| Compound | Space group | System | Functional | Remark | Result | experiment |
|---|---|---|---|---|---|---|
| monoclinic ordered W0.5Mo0.5STe | Cm | nanosheet, 2L | PBE+D3(BJ) | doubtful | CBM depth below vacuum 3.20 eV | - |
| (100)-oriented tetragonal MgO6Sb2 surface | P42/mnm | slab thickness = 9.5 Å | PBE0@PBE | - | VBM depth below vacuum 9.94 eV | - |
| trigonal ordered Si0.5Ge0.5 | P3m1 | - | DFT (PBE) | - | lattice parameter a 3.969 Å; c-axis lattice parameter 9.722 Å; mass density 3.784 g/cc; mean NN distance 2.411 Å; minimum pair distance r_min (H atoms omitted) 2.371 Å | - |
| (110)-oriented tetragonal Se2Sn surface | I-42d | slab thickness = 17.8 Å | PW91 | doubtful: it includes the strain energy of another functional's geometry | γ_surf 0.43 J m⁻² | - |
| monoclinic As6GaIn5 | Cm | - | SevenNet-l3i5+D3(BJ) (machine-learned potential) | - | volume 27.6 Å^3/atom | - |
| InGaSeTe | R3m | - | PBE+D3(BJ) | - | calculated minimum direct band gap 0.360 eV | - |
| monoclinic ordered W0.5Mo0.5Te2 | Pm | nanosheet, 1 monolayer | optB88-vdW | - | DOS at the Fermi level 0.195 states/eV per atom | - |
| 3R-GaSe | - | nanosheet, 4L | r2SCAN meta-GGA | doubtful | CBM depth below vacuum 3.95 eV | GaSe (phase not stated): electron affinity 3.35 eV |
| Au | - | (111) film, about 12 Å thick, with Al for the outermost Au | BLYP | - | near-Fermi-level density of states (DOS, window half-width ≈ 0.2 eV) 0.366 states/eV per atom | - |
| MoAl5 | P6322 | (10-10) surface, 8.5 Å film | r2SCAN+rVV10 | - | vacuum work function 4.21 eV | - |
| rock-salt NSc | - | - | r2SCAN meta-GGA | - | calculated electronic band gap 0.34 eV | band gap 0.9 eV |
| (110)-oriented tetragonal ordered Nb0.5Ta0.5C surface | P4/mmm | slab thickness = 6.7 Å | DFT (PBE) | - | vacuum work function 3.59 eV | - |
| CrPb2O5 | C2/m | neutral Cr-on-Pb antisite (5-fold site), 32-atom cell | HSE06 hybrid DFT | doubtful | calculated width of the largest electronic gap close to E_F 1.955 eV | CrPb2O5 (C2/m): band gap 2.2 eV (film, spectral photoconductivity) |
| β-GaInO3 | - | - | r2SCAN meta-GGA | - | E_form -1.97 eV per atom | - |
| Hf2Co3GeSi3 | Amm2 | - | DFT-LDA | doubtful: it includes the strain energy of another functional's geometry | E_form -0.53 eV per atom | - |
| (001)-oriented scheelite CaO4W surface | - | slab thickness = 5.8 Å | HSE06@PBE | - | VBM depth below vacuum 8.76 eV | - |
| trigonal S2Se2SnTi | P3m1 | Ta-on-Ti substitution, 1 out of 4 | PBE+D3(BJ) | - | ΔE_sub 0.82 eV | - |
| (110)-oriented half-Heusler GePtTi surface | - | slab thickness = 6.4 Å | DFT (PBE) | - | calculated electronic band gap 0.00 eV | - |
| trigonal ordered GaSe0.5S0.5 | P3m1 | Sb-on-Se substitution (site 4 of 4), 1 out of 12 | PBE+D3(BJ) | - | lattice parameter a 3.717 Å; c-axis lattice parameter 30.98 Å; average distance from the impurity site to the 3 nearest atoms 2.589 Å; relative change in mean atomic volume 0.076 % | - |
| orthorhombic ordered Cd0.5Zn1.5SnO4 | Imm2 | neutral Cd-on-Sn antisite defect, calculated in a cell of 28 atoms | vdW-DF-cx | doubtful: a missing or small moment may come from starting with too little spin, or none | total magnetic moment per cell 0.000 Bohr magnetons; max. atomic spin moment m_s 0.000 Bohr magnetons | - |
| Au2O3 | Fdd2 | (010) surface, 12.8 Å film | DFT (PBEsol) | - | CBM depth below vacuum 6.32 eV | - |
| monoclinic ordered In0.75Al0.25Sb0.5As0.5 | C2 | - | DFT-LDA | - | calculated E_LUMO − E_HOMO 0.057 eV | - |
| BiCuSeO | P4/nmm | (100) surface, 9.7 Å film | r2SCAN meta-GGA | - | CBM depth below vacuum 4.07 eV | - |
| (11-20)-oriented trigonal Ge2SeSnTe2 surface | P3m1 | slab thickness = 8.4 Å | rSCAN | doubtful: it includes the strain energy of another functional's geometry | γ_surf 0.21 J m⁻² | - |
| CaSnF6 | R-3 | - | DFT (PBE) | - | lattice parameter a 5.893 Å; c-axis lattice parameter 14.82 Å | - |
| TaWSi4 | C2/m | - | DFT (PBE) | - | lattice parameter a 8.656 Å; lattice parameter b 3.258 Å; c-axis lattice parameter 6.520 Å | - |
| hexagonal O2Si | P6322 | Ge-on-Si substitution, 1 out of 12 | PET-OMat-S (machine-learned potential) | - | ΔE_sub 3.75 eV | - |
| (11-20)-oriented rhombohedral F4KY surface | R-3m | slab thickness = 4.0 Å | DFT (PBEsol) | - | mean NN distance 2.207 Å; height difference between the highest and lowest nuclei in the film 2.566 Å; shortest nearest-neighbor distance 2.114 Å | - |
| (100)-oriented orthorhombic ordered Ge0.5Si0.5O2 surface | Cmmm | slab thickness = 12.1 Å | HSE06@PBE | - | calculated minimum direct band gap 4.800 eV | - |
| monoclinic MgO6Sn5 | Pm | - | MACE-MPA-0+D3(BJ) (machine-learned potential) | - | volume 18.0 Å^3/atom | - |
| orthorhombic ordered AlP0.25As0.5Sb0.25 | Cmmm | - | DFT (PBEsol) | - | E_form -0.19 eV per atom | - |
| hexagonal Se4TaW | P-6m2 | - | r2SCAN+rVV10 | - | near-Fermi-level density of states (DOS, window half-width ≈ 0.4 eV) 0.344 states/eV per atom | - |